K4SnSb2F14 (P-1): calculated and measured properties

Volume. Calculations give 16.22 Å³/atom with DFT (r2SCAN). Experiment gives 16.50 Å³/atom (298 K, diffraction).